Simulation summary

Task: estimate the r2SCAN meta-GGA result for neutral W on the Al site in Ti2WAl (Fm-3m) (32-atom cell).
Answer: average outward movement of the atoms coordinating the defect site -0.067 Å and largest host-atom relaxation distance 0.067 Å

Q: What does HSE06 hybrid DFT give for NaH2S2O4 (C2)?
A: The b-axis length is 6.418 Å, the length of lattice vector c is 5.397 Å and the conventional unit cell angle β is 103.0 deg.

Q: What does r2SCAN meta-GGA give for a substitutional Nb impurity at the In site (10-fold site) in tetragonal InTe (1 in 16) (remark: doubtful: the cell's symmetry or starting geometry may have kept it from a lower structure)?
A: The mean dopant-site bond length (CN = 10) is 3.280 Å and the volume change per atom is -5.994 %.

Task: estimate the DFT (PBEsol) result for Nb2Fe (I4/mmm).
Answer: net spin moment 0.23 Bohr magnetons per atom

Task: estimate the HSE06 hybrid DFT result for YCo2Ge2 (I4/mmm) (remark: doubtful: it includes the strain energy of another functional's geometry).
Answer: E_form -0.47 eV/atom

Task: estimate the r2SCAN+D4 result for a substitutional P impurity at the Te site (site 1 of 7) in ordered CdSe0.125Te0.875 (P3m1) (1 in 21).
Answer: substitution energy E_sub 1.73 eV

Q: What does HISS give for ScAgF4 (P21/c)?
A: The electron effective mass is 0.64 m₀.

Task: estimate the r2SCAN meta-GGA result for a substitutional In impurity at the Ga site in Rh7Ga (Fm-3m) (1 in 4).
Answer: cell parameter a 7.626 Å, mean dopant-site bond length (CN = 12) 2.746 Å and volume change per atom 1.143 %

Task: estimate the r2SCAN meta-GGA result for PdRhSe3(10-10) surface (R-3) (5.5 Å film).
Answer: density of states within about 0.2 eV of the Fermi energy 0.562 states/eV per atom

Q: What does PET-MAD-S 1.6 (machine-learned potential) give for BaAg2Sn2 (I4/mmm)?
A: The E_form is -0.44 eV/atom.

Task: estimate the r2SCAN meta-GGA result for a substitutional Bi impurity at the Ca site (site 1 of 3) in breyite (CaSiO3) (1 in 6).
Answer: cell parameter a 6.693 Å, b-axis length 6.724 Å, length of lattice vector c 9.603 Å, mean dopant-site bond length (CN = 6) 2.593 Å and volume change per atom 3.966 %

In the lab, SrSnO3 (Pnma) shows an ionisation energy of 7.923 eV (film, 11 nm, in situ UPS).
Q: What does HSE06 hybrid DFT give for orthorhombic SrSnO3(001) surface (Pnma) (5.7 Å film)?
A: The valence band maximum below the vacuum level is 6.01 eV.